DFT results

rhombohedral LiBiTe$_{2}$ [R3m]
functional: HSE06@PBE
calculated band gap: 0.99 eV

monoclinic GaSiGe$_{2}$ [P2]
functional: DFT-PBEsol
remark: doubtful: it includes the strain energy of another functional's geometry
heat of formation: 0.17 eV per atom

AlGeSiO6 [P2]
functional: DFT (LDA)
electronic density of states near the Fermi level (within about 0.2 eV): 0.754 states/eV per atom

tetragonal CdZnO$_{2}$ [P4/nmm]
functional: DFT-PBEsol
heat of formation: -0.85 eV per atom

hexagonal AlPN$_{2}$ [P-6m2]
functional: PBEsol+D3(BJ)
calculated band gap: 0.00 eV

MoSSe, 2D sheet, keeping the ZrSSe lattice
functional: PBEsol+SOC
remark: doubtful
electronic density of states near the Fermi level (within about 0.2 eV): 0.882 states/eV per atom

Cd3Zn2S3Se2 [R3m], -3% uniaxial strain along [1-100]
functional: DFT-PBEsol
mean atomic volume: 23.6 Å3/atom

monoclinic Mo$_{4}$FeNiB$_{4}$ [C2/m]
functional: DFT-r2SCAN
remark: doubtful: it includes the strain energy of another functional's geometry
heat of formation: -0.42 eV per atom

orthorhombic In$_{2}$AsSb [Pmn2$_{1}$]
functional: PET-OMat-S (machine-learned potential)
lowest Γ-point phonon frequency excluding acoustic modes (imaginary reported as negative): 39.59 cm-1

rhombohedral Y$_{3}$LuO$_{6}$ [R3], under biaxial strain of +3.6% in the (0001) plane, other dimensions fixed
functional: DFT-PBE
m$_{h}$* (harmonic average over directions): 1.334 m_e
average in-plane normal stress (+ tensile, − compressive): 11.76 GPa

orthorhombic TaNbP$_{2}$ [Imm2], +1.5% [010] uniaxial strain
functional: DFT-HSE06
calculated band gap: 0.00 eV

rutile TiO2 [P42/mnm], -2.4% uniaxial strain along [001]
functional: GW (G0W0 from PBE)
calculated band gap: 3.19 eV
experimental value: unstrained TiO2 (rutile, P42/mnm): band gap 3.0 eV (bulk)

monoclinic HfO$_{2}$ [P2$_{1}$/c], +2.4% strain along [010], no Poisson relaxation
functional: DFT-PBE
calculated E$_{g}$^dir: 4.111 eV
experimental value: unstrained HfO2 (monoclinic, P21/c): smallest direct gap 5.61 eV (powder, 300 K, diffuse reflectance)

tetragonal Ba2HfNbO6 [No. 123], under +4.5% shear between [001] and [110]
functional: DFT-PBEsol
electronic density of states near the Fermi level (within about 0.2 eV): 0.217 states/eV per atom
ΔE vs. the undeformed cell: 7.574 meV per atom
tangential stress: 3.873 GPa

monoclinic FeCo$_{2}$NiB$_{4}$ [Pm]
functional: DFT-PBEsol
mean atomic volume: 7.6 Å3/atom

hexagonal Cu$_{6}$GaBi [P-6m2], +1% biaxial strain parallel to (0001)
functional: DFT-PBE
electronic density of states near the Fermi level (within about 0.2 eV): 0.305 states/eV per atom
average in-plane normal stress (+ tensile, − compressive): 0.971 GPa